{"compound": "Al2SnSi3O11", "space_group": "P1", "method": "rev-vdW-DF2", "volume [Å³/atom]": 13.6}
{"compound": "Ti4O5", "space_group": "I4/m", "system": "+1% biaxial strain in the (100) plane", "method": "PET-OMat-S (machine-learned potential)", "volume [Å³/atom]": 10.3}
{"compound": "cubic CrGa", "space_group": "#221", "measured": "CrGa (R-3m): volume = 13.78 Å³/atom (diffraction)", "method": "DFT-PBEsol", "volume [Å³/atom]": 13.7}
{"compound": "triclinic C18H10Cl2O2S2", "space_group": "#2", "system": "P = 4.5 GPa", "measured": "C18H10Cl2O2S2 (P-1) at ambient pressure: volume = 11.20 Å³/atom (130 K, diffraction)", "method": "PET-OMAD-S+D3(BJ) (machine-learned potential)", "volume [Å³/atom]": 8.8}
{"compound": "Mg2CuAlS4", "space_group": "I-42m", "method": "PBE0", "volume [Å³/atom]": 20.6}
{"compound": "monoclinic NaSnF2Cl", "space_group": "#11", "method": "DFT-PBEsol", "volume [Å³/atom]": 18.9}
{"compound": "Cd3Mg3S2Se4", "space_group": "P3m1", "method": "PET-OMAD-S (machine-learned potential)", "volume [Å³/atom]": 25.9}
{"compound": "orthorhombic BaSrZr2O6", "space_group": "#44", "system": "-1% uniaxial strain parallel to [100]", "method": "DFT-PBEsol", "volume [Å³/atom]": 14.1}